First-principles data

[DFT-r2SCAN] CsICl2 (P63/mmc): ΔH_f = -1.33 eV/atom [experiment: CsICl2 (R-3m): formation enthalpy = -511 kJ/mol (powder, reaction calorimetry with aqueous silver nitrate)]
[revTPSS] Mg2NiAu3 (R-3m) (remark: doubtful: it includes the strain energy of another functional's geometry): ΔH_f = -0.23 eV/atom
[DFT-r2SCAN] Fe2Co3Pd (P4mm, no. 99): mass density = 9.054 g/cc, mean nearest-neighbour (NN) spacing = 2.457 Å, a-axis lattice constant = 2.798 Å, cell length c = 9.252 Å, mean bond length between the Pd site and its 12 nearest neighbours = 2.696 Å
[DFT (LDA)] Ni4Cu3 (R3, no. 146): density of states N(E) averaged over approximately E_F ± 0.2 eV = 1.182 states/eV per atom, spin polarisation near the Fermi level = -48.22 %, largest atomic spin magnetic moment = 0.334 Bohr magnetons
[DFT-PBEsol] Ge3C (R-3m): ΔH_f = 0.56 eV/atom
[OFR2] Hf3Fe2Ni (P4/mmm, no. 123), +3% uniaxial strain along [100], other dimensions held (remark: doubtful): energy relative to the unstrained structure = 12.11 meV per atom
[DFT-PBEsol] InGaAs2 (P3m1, no. 156) (remark: without LO-TO splitting): highest-frequency Γ mode without LO–TO splitting = 257 cm^-1
[DFT-r2SCAN] Ta2Mo3Ni (R-3m, no. 166): V/N = 15.8 Å^3/atom
[DFT-PBEsol] NiAs-type RhBi: density of states N(E) averaged over approximately E_F ± 0.2 eV = 0.611 states/eV per atom, average Fermi velocity = 6.325 10⁵ m/s, modulus of rigidity (Hill average) = 48.00 GPa, VRH Young's modulus = 128.4 GPa, C11 = 177.3 GPa, C12 = 113.8 GPa
[HSE12s] SnSi3 (R-3m), +1.5% biaxial strain in the (0001) plane: theoretical smallest valence-to-conduction band gap at the same k-point = 0.713 eV, energy relative to the unstrained structure = 5.888 meV per atom, avg. in-plane stress (+ = tension) = 2.626 GPa
[MACE-MPA-0 (machine-learned potential)] Ca2SbAu (I4/mmm, no. 139): highest zone-center phonon frequency of the computed cell = 168.3 cm^-1
[DFT-r2SCAN] Ga2AsP (P-4m2, no. 115), 2 + 2 superlattice: mass density = 4.746 g/cc, mean nearest-neighbour (NN) spacing = 2.399 Å, a-axis lattice constant = 3.930 Å, cell length c = 11.11 Å, P–neighbour distance averaged over the 4 closest atoms = 2.379 Å, As–neighbour distance averaged over the 4 closest atoms = 2.435 Å